Calculated properties

| Formula | Space group | System | Functional | Mean atomic volume [Å³/atom] | measured |
|---|---|---|---|---|---|
| rhombohedral Hf2TaCo9 | R-3m | +1.5% isotropic strain within the (0001) plane | DFT-PBEsol | 12.3 | - |
| triclinic C20H17N3O3 | P1 | external pressure of 0.5 GPa | rVV10 | 9.2 | C20H17N3O3 (P1) at ambient pressure: volume 10.45 Å³/atom (293 K, diffraction) |
| monoclinic Sc5Co | C2/m | -0.5% isotropic strain within the (001) plane | DFT-r2SCAN | 21.5 | - |
| HfSnS4 | P-3m1 | - | rev-vdW-DF2 | 22.5 | - |
| hexagonal Cs4Rb2SbP | P-6m2 | - | PET-MAD-S 1.6 (machine-learned potential) | 48.9 | - |
| tetragonal Y4Au3Sb | I4/mmm | - | PET-MAD-S 1.6 (machine-learned potential) | 24.1 | - |
| orthorhombic LuTiNO2 | Imma | - | MACE-MPA-0 (machine-learned potential) | 11.3 | - |
| B1 YS | - | - | PET-OMat-S (machine-learned potential) | 21.1 | volume 20.65 Å³/atom (diffraction) |
| rhombohedral Cd3Hg4S3Se4 | R3m | - | DFT-r2SCAN | 22.4 | - |
| rhombohedral Pb5Hg2Se2Te5 | R3m | - | DFT-PBEsol | 30.1 | - |
| K4In4As3P | P1 | - | DFT-r2SCAN | 30.7 | - |
| monoclinic In2Al6AsPSb6 | Cm | -4.5% isotropic strain within the (001) plane | DFT-r2SCAN | 26.9 | - |